Computed values

With PBEsol, we obtain for LaMnSi (100) (space group P4/nmm) (slab thickness = 10.0 Å) a vacuum work function of 2.88 eV. Measurements on LaMnSi (P4/nmm) find a work function of 3.2 eV.
With vdW-DF-C09, we obtain for NbTa (100) (space group P21/m) (slab thickness = 8.4 Å) a vacuum work function of 3.56 eV.
With r²SCAN, we obtain for Al2CuNi (110) (space group P4/mmm) (slab thickness = 4.1 Å) a vacuum work function of 4.77 eV.
With HSE06, we obtain for the (001) surface of VNbSe4 (space group P21/c) (11.5 Å film) (remark: doubtful: this k-mesh is coarse for a metal) a vacuum work function of 5.20 eV.
With PBE, we obtain for orthorhombic dinickel germanide (100) (slab thickness = 5.2 Å) a vacuum work function of 4.65 eV.
Calculations on the (11-20) surface of BaGa4Sn (space group P3m1) (7.1 Å film) with PBEsol (remark: doubtful) yield a vacuum work function of 3.27 eV.
With PBEsol, we obtain for Al2In (10-10) (space group P-3m1) (slab thickness = 10.6 Å) a vacuum work function of 3.94 eV.
Calculations on a sheet of GaAsP2 (space group Cm) (2 layers) with PBE+D3(BJ) (remark: doubtful) yield a vacuum work function of 5.59 eV.
Calculations on the (10-10) surface of Au5CuSn6 (space group P-3m1) (3.7 Å film) with PBEsol yield a vacuum work function of 4.40 eV.
Calculations on the (110) surface of PtCuAl4 (space group Cmme) (6.6 Å film) with PBEsol yield a vacuum work function of 4.51 eV.
Calculations on the (100) surface of D022 TiAl3 (space group I4/mmm) (5.7 Å film) with PBE yield a vacuum work function of 4.37 eV.
Calculations on CoCu (11-20) (space group P-6m2) (slab thickness = 8.6 Å) with PW91 yield a vacuum work function of 4.52 eV.